Computed values

compound, symmetry, system, method, calculated energy gap [eV], observed
HfOTe, P4/nmm, -, DFT-PBEsol, 0.7, -
ZnAl2Se4, I-42m, +1% biaxial strain in the (110) plane, HISS, 3.5, "unstrained ZnAl2Se4 (I-4): band gap = 3.52 eV (13 K, optical energy gap)"
Hg₂SnGeAs₂P₂, C2, -, DFT (LDA), 0.0, -
AuBiS₂, R-3m, biaxially strained by -0.75% in the (0001) plane, DFT-HSE06, 1.3, -
BiSb3SeTe5, R3m, -, B3LYP, 0.8, -
MgAg2GeSSe3, Cm, -, M06-2X, 3.9, -
PdNiTe₄, P2/m, applied [001]–[010] shear of +2.25%, PBEsol+DMFT, 0.0, -
AlPd2Ga, Cmcm, on the lattice of MgPd2Ga, DFT-HSE06, 0.0, -
CuAl₃As₂Se₂, P-4m2, -, DFT-HSE06, 2.1, -
Ta₄ZrRh, P4/mmm, -, DFT-PBEsol, 0.0, -
Sr2ScNbO6, R-3, on the lattice of Sr2ScBiO6, DFT-HSE06, 4.5, -
RbKBi₂F₈, C2/m, -, HISS+SOC, 6.0, -
Pb₃Zn₂STe₄, Cm, -, r²SCAN+SOC, 0.7, -
K2HfCl2I4, C2/m, -1.2% uniaxial strain along [001], DFT (LDA), 2.0, -
TaNbC₂, P-6, -, HISS, 0.0, -
Hg₂Zn₂Se₃Te, Cm, -, HSEsol, 0.7, -
HgZn₃STe₃, P3m1, "(10-10) biaxial strain, ε_∥ = +2.4%, ε_⊥ = 0", revPBE0, 1.1, -
TeO₂F₂, P4/mmm, -, HISS+SOC, 3.2, -
BaAgI₃, C2/m, -, HISS, 4.2, -
Rh3NiGa2, P-3m1, +0.75% shear strain between [0001] and [11-20], DFT-HSE06, 0.0, -
Mn₃ZnS₂Te₂, Pm, applied [001]–[010] shear of +3.6%, r²SCAN+rVV10, 1.5, -
CaHgO₂, P6₃/mmc, -, DFT-HSE06, 3.9, -
MoW, Amm2, -, HSEsol, 0.0, -
ScY₂LuO₆, P3m1, -, DFT-HSE06, 5.4, -